| crystal | space group | functional | cell volume per atom [Å³/atom] | expt. |
|---|---|---|---|---|
| TeO2 | P212121, no. 19 | r2SCAN+rVV10 | 15.1 | volume = 15.23 Å³/atom (diffraction) |
| Th2BeAlSi2 | P-6m2 | DFT (r2SCAN) | 20.5 | - |